DFT results

According to HSE06 hybrid DFT, AlCd (space group P-3m1) (2 + 2 superlattice) (remark: doubtful: differences from other cells or methods may come from unequal k-meshes, smearings or other settings) has a DOS within ~0.4 eV of E_F of 0.301 states/eV per atom.
According to DFT (PBEsol), GaAl2P2As (space group I-4m2) has a calculated energy band gap of 1.39 eV.
At the MACE-MPA-0 (machine-learned potential) level, Cr3Si (space group Fm-3m) shows an incompressibility of 211 GPa.
At the rVV10 level, HfPt2S5Se (space group P3m1) shows a direction-averaged hole mass m_h (harmonic mean) of 0.874 m₀, a G_Hill of 31.48 GPa, a modulus of elasticity (Hill average) of 77.60 GPa, an elastic stiffness c11 of 163.9 GPa and an elastic stiffness c12 of 43.64 GPa.
At the DFT (PBEsol) level, K2RuO2Cl4 (space group I4/mmm) (remark: doubtful: two programs disagree under PBEsol) shows a lowest ω_opt(Γ) (< 0 if imaginary) of -117.6 cm⁻¹.
At the HSE06+D3 level, SBr (space group Aea2) (at 6 GPa) shows a mean atomic volume of 22.5 Å³/atom. Measurements on SBr (Aea2) at ambient pressure find a volume of 30.02 Å³/atom (diffraction).
According to DFT (PBEsol), In2WO6 (space group P-31m) has a G_Hill of 96.01 GPa, a modulus of elasticity (Hill average) of 248.7 GPa, an elastic stiffness c11 of 329.9 GPa, an elastic stiffness c12 of 149.8 GPa, an elastic stiffness c13 of 147.9 GPa and an elastic stiffness c33 of 277.0 GPa.
According to HSE06 hybrid DFT, MgHg2S3 (space group Cc) (+2.4% uniaxial strain along [010]) has a lowest ω_opt(Γ) (< 0 if imaginary) of 27.25 cm⁻¹.
At the GLLB-SC level, MgCd4ZnTe6 (space group P3m1) shows an electron band mass of 0.11 m₀.
At the rVV10 level, TiTeHBr (space group R3m) shows a mean atomic volume of 19.3 Å³/atom.
According to evGW0@r²SCAN, Sr2SiO4 (distrontium silicate) (space group P2_1/m) (at 4 GPa) has a calculated E_g^dir of 7.551 eV.
According to DFT (PBEsol), Sr2GeO4 (strontium orthogermanate) (space group Ama2) has a mean atomic volume of 15.3 Å³/atom.